Simulation summary

CuInP2Se6, two-dimensional structure, +2% uniaxial strain along the shortest lattice vector, other dimensions fixed
functional: PBEsol
remark: doubtful
directional harmonic mean hole mass ⟨1/m_h*⟩⁻¹: 0.538 m_e

face-centered cubic Re
functional: optB88-vdW
DOS within ~0.2 eV of E_F: 0.891 states/eV per atom
mean Fermi velocity ⟨v_F⟩: 7.310 10⁵ m/s
ħω_p (directional average): 9.652 eV
⟨ρλ⟩ (orientational average): 4.357 10⁻¹⁶ Ω m²

ScBiAl2O6 (space group R3), +1% biaxial strain in the (0001) plane
functional: HSE06
calculated band-gap energy: 4.2 eV

Fe3Pt2Ni3 (space group Pmmm, No. 47), (010) biaxial strain, ε_∥ = +1%, ε_⊥ = 0
functional: PBE
net magnetic moment μ: 1.4 Bohr magnetons per atom

Pb2ZnN2 (space group I4/mmm, No. 139)
functional: r2SCAN
calculated band-gap energy: 0.0 eV

Cd2Sc2InGaO8 (space group C2/m, No. 12), under biaxial strain of -2% in the (010) plane
functional: SCAN
directional harmonic mean hole mass ⟨1/m_h*⟩⁻¹: 1.450 m_e

Zr2TiPdSi4 (space group Pm, No. 6), under biaxial strain of -1.2% in the (001) plane
functional: PBE
calculated band-gap energy: 0.0 eV

Ag4LiF5 (space group R-3m, No. 166)
functional: PBEsol
ΔE_f: -1.3 eV/atom

Ba3HfO5 (space group I4/mcm, No. 140)
functional: LDA
remark: without LO-TO splitting
highest Γ-point phonon frequency: 767 1/cm

GeSi13 (space group R3, No. 146)
functional: LDA
m_e*: 0.26 m_e

AlN
functional: r2SCAN
Voigt–Reuss–Hill shear modulus: 133.8 GPa
Hill-averaged Young's modulus: 331.7 GPa
ΔE relative to the ZB phase: -23.93 meV per atom
Hill-averaged Poisson ratio: 0.240
empirically estimated Vickers hardness: 20.20 GPa
measured: shear modulus 130 GPa, Young's modulus 345 GPa (hexagonal), Poisson's ratio 0.25 (ceramic, hot-pressed), Knoop hardness 1200 kgf/mm², or 11.77 GPa (wurtzite, 300 K)

AgCNS (space group P63mc, No. 186)
functional: r2SCAN
remark: without LO-TO splitting
highest Γ-point phonon frequency: 2247 1/cm
measured: AgCNS (C2/c): highest zone-centre phonon 2150 cm⁻¹ (powder, Raman)

TiN (space group P63/mmc, No. 194), same cell size and shape as ZrN
functional: PBE
remark: doubtful
mean Fermi velocity ⟨v_F⟩: 2.760 10⁵ m/s

Li12Mn4SO11 (space group Amm2, No. 38)
functional: PBEsol
remark: not the ground state
atomic volume: 10 Å³/atom

Si3NbC4 (space group Cmmm, No. 65)
functional: PBE
ΔE_f: 0.4 eV/atom

Ge5SiN8 (space group Pm), +2.4% shear strain between [010] and [001]
functional: HSE06@PBE
calculated band-gap energy: 3.7 eV

NaMgAs (space group P4/nmm, No. 129), at a pressure of 1 GPa
functional: PET-OMAD-S (machine-learned potential)
atomic volume: 22 Å³/atom
measured: NaMgAs (P4/nmm) at ambient pressure: volume 23.26 Å³/atom (diffraction)

Li2TlAl (space group Fm-3m, No. 225)
functional: PBE
atomic volume: 18 Å³/atom

CoNiB (space group Fmmm, No. 69), under biaxial strain of -2.4% in the (100) plane
functional: SevenNet-0 (machine-learned potential)
atomic volume: 9 Å³/atom

Ge2N2O (space group Cmc21), +1.5% biaxial strain in the (001) plane, other dimensions held
functional: PBE
mean nearest-neighbor separation: 1.821 angstrom
minimum first-shell distance around O: 1.800 angstrom
maximum first-shell bond length around oxygen: 1.800 angstrom

orthorhombic perovskite BaPbO3, relaxed from C2/m
functional: vdW-DF
atomic volume: 18 Å³/atom
measured: volume 15.44 Å³/atom (diffraction)

Ge2SSe (space group P4/nmm, No. 129)
functional: r2SCAN+rVV10
directional harmonic mean hole mass ⟨1/m_h*⟩⁻¹: 0.102 m_e

Al2AsSb (space group R3m, No. 160)
functional: PBE0
calculated band-gap energy: 1.7 eV

hexagonal BN
functional: rev-vdW-DF2
remark: doubtful
directional harmonic mean hole mass ⟨1/m_h*⟩⁻¹: 0.985 m_e